Simulation summary

DFT (PBEsol) predicts that CoMnSrAs2 (space group F222) has a density of states within about 0.4 eV of the Fermi energy of 0.699 states/eV per atom, a shear modulus (VRH average) of 36.29 GPa, a Hill-averaged Young's modulus of 93.84 GPa, a highest Gamma-point phonon wavenumber of the calculated cell of 315.6 cm^-1, a largest local spin magnetic moment μ_spin of 1.484 μ_B and a ν_VRH of 0.293.
DFT (r2SCAN) gives LaZrCo2Ge2 (space group P-3m1) a V/N of 18.4 Å³/atom.
PET-OMAD-S (machine-learned potential) gives TiBaAs2O8 (space group P-3m1) a V/N of 15.4 Å³/atom.
DFT (PBEsol) gives TaZr2HfN4 (space group P3m1) an elastic constant C33 of 554.1 GPa, an elastic constant C44 of 136.3 GPa, a ν_VRH of 0.257, a longitudinal wave velocity of the polycrystalline aggregate of 6.835 km/s, a speed of sound (shear waves, polycrystal) of 3.907 km/s and a θ_D from elastic constants of 575.8 K.
LDA+SOC gives Sr2SeTe (space group P4/mmm) (remark: doubtful: it includes the strain energy of another functional's geometry) an enthalpy of formation of -1.88 eV/atom.
DD-r²SCANH gives ordered In0.5Al0.5MoO4 (space group P-3m1) (-0.5% biaxial strain in the (0001) plane) a theoretical E_g of 5.19 eV.
Stillinger-Weber (force field) predicts that ordered HgSe0.8Te0.2 (space group R3m) (+1.2% uniaxial strain along [0001]) (remark: without LO-TO splitting) has a maximum zone-center phonon frequency (no LO-TO splitting) of 212 cm^-1.
MS0 predicts that CuPt-ordered GaP0.5As0.5 has a theoretical E_g of 1.40 eV. In the lab, GaP0.5As0.5 (alloy, F-43m) shows a band gap of 2.0 eV (300 K).